Computed values

SrGeF6 (Fm-3m)
functional: r2SCAN-L
remark: doubtful: it includes the strain energy of another functional's geometry
enthalpy of formation: -3.12 eV per atom

VW3O8 (Immm)
functional: DFT-HSE06
remark: doubtful: it includes the strain energy of another functional's geometry
enthalpy of formation: -2.10 eV per atom

CsTlF2 (#12)
functional: DFT (LDA)
remark: doubtful: it includes the strain energy of another functional's geometry
enthalpy of formation: -2.25 eV per atom

AuGaSe2 (P42/m)
functional: DFT-r2SCAN
enthalpy of formation: -0.44 eV per atom

ordered AlP0.5As0.5 (#29)
functional: DFT-HSE06
enthalpy of formation: -0.50 eV per atom

IrAu8 (#139)
functional: vdW-DF-cx
remark: doubtful: it includes the strain energy of another functional's geometry
enthalpy of formation: 0.16 eV per atom

Zn2Cd2SSeTe2 (#81)
functional: MACE-MPA-0+D3(BJ) (machine-learned potential)
enthalpy of formation: -0.52 eV per atom

SbNbSe4 (#12)
functional: PET-OMat-S (machine-learned potential)
remark: doubtful: it includes the strain energy of another functional's geometry
enthalpy of formation: -0.48 eV per atom

CuNb2Se6 (C2/m), sheet, 1 layer
functional: vdW-DF-cx
remark: doubtful: it includes the strain energy of another functional's geometry
enthalpy of formation: -0.51 eV per atom

Cr2PdTe6 (#162)
functional: vdW-DF-C09
remark: doubtful: it includes the strain energy of another functional's geometry
enthalpy of formation: -0.14 eV per atom

ScPd6Pb2 (#189)
functional: DFT-HSE06
enthalpy of formation: -0.64 eV per atom

ZnIn2Se2S2 (#35)
functional: PET-OMat-S (machine-learned potential)
enthalpy of formation: -0.62 eV per atom

ScIrBi (F-43m)
functional: vdW-DF-cx
remark: doubtful: it includes the strain energy of another functional's geometry
enthalpy of formation: -0.58 eV per atom

tantalum diboride (#141)
functional: DFT-HSE06
remark: doubtful: it includes the strain energy of another functional's geometry
enthalpy of formation: -0.71 eV per atom
experimental value: TaB2 (P6/mmm): formation enthalpy = -209.2 kJ/mol (298 K)

Mn2FeNi (I-4m2)
functional: SOGGA
remark: doubtful: it includes the strain energy of another functional's geometry
enthalpy of formation: -0.04 eV per atom

NbNi3 (P63/mmc)
functional: SevenNet-l3i5 (machine-learned potential)
enthalpy of formation: -0.28 eV per atom
experimental value: NbNi3 (Pmmn): formation enthalpy = -127.2 kJ/mol (powder, calorimetry)